Simulation summary

PBEsol+SOC run on Ta6PtSn [Pm-3] (remark: doubtful: the average over energy may be far from the value at the Fermi level itself, and can even change the other way) finished: density of electronic states g(E) within roughly 0.2 eV on either side of the Fermi level = 1.216 states/eV per atom
DD-r2SCANH run on Ga3BP4 [#160], -2% strain applied along the [0001] axis finished: calculated E_g (direct) = 1.508 eV
r2SCAN run on ordered CaSe0.5Te0.5 [#123] finished: frequency of the lowest Γ-point optical mode (negative values denote imaginary frequencies) = 69.17 cm^-1, Tr(κ_L)/3 at 300 K = 6.409 W m⁻¹ K⁻¹, lattice thermal conductivity perpendicular to the c axis at 300 K = 6.715 W m⁻¹ K⁻¹, κ_L,c(300 K) = 5.795 W m⁻¹ K⁻¹, isotopically pure lattice thermal conductivity κ_pure at 300 K, averaged over x, y and z = 6.639 W m⁻¹ K⁻¹
vdW-DF3-opt1 run on B3N2P [#119], at p = 9 GPa finished: calculated E_g (direct) = 1.612 eV
r2SCAN run on rubidium sodium telluride (RbNaTe) [#129] finished: ρ_calc = 3.480 g/cm3, mean nearest-neighbour (NN) spacing = 3.334 angstrom, a-axis length = 5.186 angstrom, lattice parameter c = 8.378 angstrom, mean distance d_avg of the 4 nearest atoms from the Na site = 3.143 angstrom
optB86b-vdW run on ordered Co2Si0.5Ge0.5 [#123] (remark: doubtful) finished: spin polarization near E_F = -17.76 %, highest spin magnetic moment among all atomic sites = 0.188 Bohr magnetons
PET-OMat-S (machine-learned potential) run on niobium platinum germanide (NbPtGe) [#11] finished: E_form = -0.43 eV atom⁻¹
PBEsol run on intermetallic TaIr [#65] (remark: without LO-TO splitting) finished: highest Γ-point phonon frequency = 187 cm^-1
PBEsol run on Cd3Zn2S4Te [R3m] finished: volume per atom = 24.2 A^3/atom
PBEsol run on ordered Cs0.4Li0.6I [#12], at p = 4 GPa (remark: without LO-TO splitting) finished: highest Γ-point phonon frequency = 382 cm^-1
WC run on BaHBrCl [Pm], -0.5% biaxial strain in the (001) plane finished: strain-induced change in total energy = 0.188 meV per atom, avg. in-plane stress (+ = tension) = -0.227 GPa
SCAN run on antiperovskite Cu3ZnN (remark: doubtful: it includes the strain energy of another functional's geometry) finished: E_form = 0.31 eV atom⁻¹
LDA run on zinc-blende GaN finished: volume per atom = 11.1 A^3/atom; vs experiment: GaN (P63mc): volume = 11.52 Å³/atom (diffraction)
BEEF-vdW run on MgScPt [Cmcm] finished: compression modulus = 92 GPa
PBEsol run on CsAg2RhF6 [R-3], -0.8% uniaxial strain along [11-20] finished: low-frequency dielectric constant = 7.0
PBEsol+D3(BJ) run on MgZnGeSe4 [I-4] finished: volume per atom = 23.2 A^3/atom
optB86b-vdW run on intermetallic PtCuAl [#44] finished: volume per atom = 13.6 A^3/atom
LDA run on Ti2Hf2CN3 [#44] finished: density of electronic states g(E) within roughly 0.2 eV on either side of the Fermi level = 0.329 states/eV per atom
r2SCAN run on intermetallic Mo2Rh [#227] finished: density of electronic states g(E) within roughly 0.2 eV on either side of the Fermi level = 0.598 states/eV per atom
r2SCAN run on ordered Ba0.5Ca0.5MgIn [#164] finished: ρλ product along [001] = 29.78 10⁻¹⁶ Ω m²
vdW-DF run on lanthanum indium telluride (LaInTe2) [#160] finished: volume per atom = 41.5 A^3/atom
HSE06 run on NbRh2Cu [Fm-3m] (remark: without LO-TO splitting) finished: highest Γ-point phonon frequency = 214 cm^-1
PBEsol run on ordered In0.5Ga0.5S [#31], -1.6% strain applied along the [010] axis (remark: doubtful: it relaxed to a cell whose proportions differ from the given one's by over 8%) finished: strain-induced change in total energy = 1.793 meV per atom, uniaxial stress (tension positive) = -1.691 GPa
PBEsol run on copper indium oxide (CuInO2) [#33] (remark: without LO-TO splitting) finished: highest Γ-point phonon frequency = 603 cm^-1; vs experiment: CuInO2 (3-layer polytype, R-3m): highest zone-centre phonon = 678 cm⁻¹ (powder, Raman)
PET-MAD-S 1.6 (machine-learned potential) run on ordered Si0.625Ge0.375 [#8] finished: E_form = 0.02 eV atom⁻¹
HSE06 run on ordered Si0.5Ge0.5O2 [#1] finished: calculated band-gap energy = 6.60 eV
PBEsol run on KGaPH [P3m1] finished: G_Hill = 26.35 GPa, E_Hill = 64.46 GPa, elastic stiffness constant C11 = 106.1 GPa, elastic stiffness constant C12 = 28.35 GPa, elastic stiffness constant C13 = 19.49 GPa
r2SCAN run on Hf4SiGe3 [Pm] finished: E_form = -0.73 eV atom⁻¹
PBEsol run on intermetallic La2Ni2Ga [#71], using the Y2Ni2Ga cell parameters finished: mean nearest-neighbour (NN) spacing = 2.610 angstrom, mean distance d_avg of the 15 nearest atoms from the La site = 3.135 angstrom
OFR2 run on Mg2VO4 [C2/m] finished: E_form = -2.57 eV atom⁻¹
PET-MAD-S 1.6 (machine-learned potential) run on AgSbSe [#62] finished: Tr(κ_L)/3 at 300 K = 0.443 W m⁻¹ K⁻¹, isotopically pure lattice thermal conductivity κ_pure at 300 K, averaged over x, y and z = 0.443 W m⁻¹ K⁻¹
HSE06 run on intermetallic MoNi [#123], using the MoIr cell parameters (remark: doubtful: the cells may be in different spin or electronic states, so their differences needn't come from the stated change) finished: density of electronic states g(E) within roughly 0.2 eV on either side of the Fermi level = 0.544 states/eV per atom